Task: estimate the PET-OMat-S (machine-learned potential) result for Sr4Pt in P2/m.
Answer: G_VRH 7.97 GPa, isotropic Young's modulus in the Voigt–Reuss–Hill (VRH) scheme 20.19 GPa, VRH Poisson's ratio 0.267, longitudinal wave speed cL in a polycrystal 2.527 km s⁻¹, transverse elastic wave velocity in the polycrystal 1.425 km s⁻¹ and Debye temperature from elastic wave velocities 131.6 K

Task: estimate the r²SCAN+D3(BJ) result for rhombohedral In₃Ga₄P₆As in R3m (-3% biaxial strain in the (0001) plane).
Answer: calculated Eg 1.3 eV

Task: estimate the rVV10 result for monoclinic MgPb₂I₆ in C2/m (+1.5% uniaxial strain along [010]) (remark: without LO-TO splitting).
Answer: highest Γ-point phonon frequency 194 1/cm

Task: estimate the r²SCAN+D3(BJ) result for hexagonal WHf₃S₈ in P6̄m2.
Answer: E_form -1.4 eV atom⁻¹

Task: estimate the PET-OMat-S (machine-learned potential) result for In4Sn in C2/m (+1.5% biaxial strain in the (001) plane, other dimensions held).
Answer: E_strain 2.824 meV/atom and mean biaxial stress (tension positive) 1.056 GPa

Task: estimate the DFT-r2SCAN result for hexagonal burnt lime (CaO) in P6₃/mmc (+1.5% biaxial strain in the (0001) plane).
Answer: V/N 14 Å3/atom
In the lab, unstrained CaO (Fm-3m) shows a volume of 13.95 Å³/atom (298 K, diffraction).

Q: What does PET-OMat-S (machine-learned potential) give for monoclinic Pb₂Zn₂STe₃ in Pm?
A: The E_form is -0.4 eV atom⁻¹.

Task: estimate the DFT-r2SCAN result for monoclinic Bi₂AsSeS in C2/m (remark: doubtful).
Answer: electron effective mass 0.20 m_e

Q: What does DFT-r2SCAN give for tetragonal Ta₂Pb in I4/mmm (-3.6% biaxial strain in the (110) plane, other dimensions held)?
A: The min. optical phonon freq. at Γ (imag. as negative) is 128.9 1/cm.

Q: What does r²SCAN+rVV10 give for orthorhombic CdGePSb in I2₁2₁2₁?
A: The E_form is 0.0 eV atom⁻¹.

Task: estimate the DFT-r2SCAN result for orthorhombic Ti₂WGe₂Si₄ in C222.
Answer: E_form -0.4 eV atom⁻¹

Task: estimate the MACE-MPA-0 (machine-learned potential) result for CaMg2S3 in Immm.
Answer: E_form -1.6 eV atom⁻¹

Task: estimate the r²SCAN+rVV10 result for Ge6SSeTe4 in P3m1.
Answer: unit-cell parameter a 4.068 Å, lattice constant c 21.18 Å, ρ_calc 5.782 g cm⁻³, average nearest-neighbour interatomic distance 2.736 Å, shortest bond length from Te to its first coordination sphere 2.787 Å and longest Te bond length in the first coordination shell 2.792 Å

Q: What does DFT-PBEsol give for orthorhombic MgZn₂S₂Se in Imm2?
A: The V/N is 21 Å3/atom.

Task: estimate the MS-PBEl result for tetragonal LaPt₂Sn₂ in I4/mmm.
Answer: V/N 23 Å3/atom

Task: estimate the DFT-PBEsol result for triclinic Cs₂Na₂ZrS₃Se in P1.
Answer: calculated Eg 3.0 eV

Task: estimate the DFT-PBEsol result for monoclinic PbCO₂Cl in C2/m (-2% biaxial strain in the (010) plane).
Answer: εs 27

Q: What does PET-MAD-S 1.6 (machine-learned potential) give for monoclinic MoPAs in C2/m (remark: without LO-TO splitting)?
A: The highest Γ-point phonon frequency is 349 1/cm.

Q: What does optB88-vdW give for monoclinic Tl₂SnPbS₃ in Cm?
A: The calculated lowest direct bandgap is 0.820 eV.

Task: estimate the DFT-PBEsol result for trigonal Al₂BAs₃ in P3m1 (+1% uniaxial strain along [0001], other dimensions held).
Answer: E_strain 1.146 meV/atom and uniaxial stress (tension positive) 1.889 GPa

Task: estimate the DFT (LDA) result for cubic NbRuRhGa in F4̄3m.
Answer: E_form -0.5 eV atom⁻¹

Q: What does SCAN give for cubic Au₃Cu in Pm3̄m?
A: The average electron speed at the Fermi level is 8.354 10⁵ m/s.

Q: What does PBE0 give for tetragonal YLuVAsO₈ in I4̄m2 (remark: doubtful: it includes the strain energy of another functional's geometry)?
A: The mixing energy relative to Y₂VAsO₈ and Lu₂VAsO₈ in the I4̄m2 structure is 5.086 meV/atom.

Q: What does DFT (LDA) give for rhombohedral magnesium gallium selenide (MgGa₂Se₄) in R3̄m?
A: The V/N is 24 Å3/atom.